- C54 TiSi₂ in Fddd, no. 70, -1.5% equibiaxial strain in (010): SevenNet-l3i5 (machine-learned potential) E(ε) − E(0) 7.412 meV/atom, average in-plane stress (tensile positive) -5.774 GPa
- trigonal Ta₂Te in P3̄m1, no. 164: r²SCAN mean density of states in a window of roughly ±0.2 eV centred on EF 0.752 states/eV per atom
- monoclinic ScNbO₄ in P2₁, no. 4: GGA-PBEsol density ρ 5.191 g cm⁻³, mean nearest-neighbor separation 2.000 Å, lattice parameter a 5.005 Å, b-axis lattice constant 5.045 Å, lattice constant c 5.194 Å, conventional unit cell angle β 100.1 °
- trigonal In₂GaAlSb₄ in P3m1, no. 156, -2.4% equibiaxial strain in (0001): GGA-PBEsol softest optical mode frequency at q = 0 (negative if unstable) 24.50 1/cm
- tetragonal ordered Mg₀.₅Zn₀.₅O in P4̄m2, no. 115: GGA-PBE lattice parameter a 3.283 Å, lattice constant c 4.549 Å, density ρ 4.121 g cm⁻³, mean nearest-neighbor separation 1.992 Å
- 3C-SiC, +1% equibiaxial strain in (111): r²SCAN computed E_gap 1.65 eV [measured: unstrained SiC (F-43m): band gap = 2.3 eV]
- antifluorite K₂Te, pressurized to 3 GPa: GGA-PBEsol mean atomic volume 38.1 Å3/atom [measured: K2Te (Fm-3m) at ambient pressure: volume = 45.15 Å³/atom (diffraction)]
- Mg3ZnO4 in Cmmm, +1% uniaxial strain along [100]: HSE06@PBE computed E_gap 4.94 eV
- tetragonal HfCrN₂ in P4/mmm, no. 123: GGA-PBEsol density ρ 10.46 g cm⁻³, mean nearest-neighbor separation 2.160 Å, lattice parameter a 3.083 Å, lattice constant c 4.320 Å, average Hf-site bond length (6 nearest neighbors) 2.173 Å
- orthorhombic ordered Sn₀.₇₅Ge₀.₂₅O₂ in Pmm2, no. 25: WC (remark: doubtful: it includes the strain energy of another functional's geometry) relative energy vs. Immm ordering 7.353 meV/atom
- Co2GeSi in P4/mmm, at 8 GPa: BLYP magnetic moment per atom 0.21 Bohr magnetons per atom
- orthorhombic GaVS₄ in Cmmm, no. 65, pressurized to 12 GPa: MACE-MPA-0 (machine-learned potential) mean atomic volume 16.6 Å3/atom
- orthorhombic Mg₂Cu₂SiGeO₈ in Imm2, no. 44: MACE-MPA-0 (machine-learned potential) mean atomic volume 10.3 Å3/atom
- monoclinic NiTa₂P₃F₃ in Cm, no. 8: PBE+D3(BJ) average Ni-site bond length (2 nearest neighbors) 2.227 Å
- MnZn5O6 in P3m1, +3% uniaxial strain along [11-20]: GGA-PBE lattice parameter a 3.299 Å, lattice constant c 15.85 Å, density ρ 5.202 g cm⁻³, mean nearest-neighbor separation 2.015 Å, shortest bond length from Mn to its first coordination sphere 2.036 Å, distance from Mn to its farthest first-shell neighbor 2.049 Å
- monoclinic ScInAl₂N₄ in P2/m, no. 10, +2% equibiaxial strain in (001): GGA-PBE lattice parameter a 5.399 Å, b-axis lattice constant 3.146 Å, lattice constant c 5.346 Å, density ρ 5.237 g cm⁻³, mean nearest-neighbor separation 2.149 Å, shortest bond length from Al to its first coordination sphere 2.103 Å